DFT results

Crystal, Space group, Theory, Remark, Calculated band gap [eV], expt.
perovskite MgGeO3, Pnma, DFT-LDA, -, 3.15, "MgGeO3 (Pbca): optical gap = 5.68 eV (polycrystal, 295 K, diffuse reflectance)"
tetragonal CuIn₃Sb₂S₂, P4̄m2, PBE0, "doubtful: the run may have ended in a false, metastable or unconverged electronic or spin state", 0.00, -